DFT results

When Mg2CaH6 (P4/mmm, tetragonal) ((110)-plane biaxial strain: +0.8%) is calculated with PBEsol, the lowest q = 0 optical phonon frequency ν_opt (minus sign if imaginary) is 146.7 cm^-1, the relative permittivity εr (electronic contribution, averaged over directions) is 4.033 and the isotropically averaged refractive index n(λ → ∞) is 2.008.

We ran PBEsol on Cu2P (Fm-3m, cubic) and found that its formation energy is -0.12 eV atom⁻¹.

When HfLaP2 (R-3m, rhombohedral) (using the SrHfP2 cell parameters) is calculated with PBEsol, the calculated band gap is 0.00 eV.

We ran MACE-MPA-0+D3(BJ) (machine-learned potential) on Ga3BP4 (P-4m2, tetragonal) ((001)-plane biaxial strain: +0.75%) and found that its lowest q = 0 optical phonon frequency ν_opt (minus sign if imaginary) is 78.59 cm^-1.

We ran r²SCAN on TlAgS2 (P-4m2, tetragonal) and found that its formation energy is -0.24 eV atom⁻¹.

When ZrO2 (Pca21, orthorhombic) (+2.4% shear, axes [001] and [010]) is calculated with HSE06, the calculated min. direct gap is 5.627 eV. Experiment gives unstrained ZrO2 (monoclinic, P21/c) a smallest direct gap of 5.3 eV (electron energy loss spectroscopy).

We ran r²SCAN on CaPd3B (P4mm) and found that its density of states within about 0.2 eV of the Fermi energy is 0.340 states/eV per atom.

When Ti2Ru3PtAl2 (I-4m2) is calculated with PBEsol, the lowest q = 0 optical phonon frequency ν_opt (minus sign if imaginary) is 134.0 cm^-1.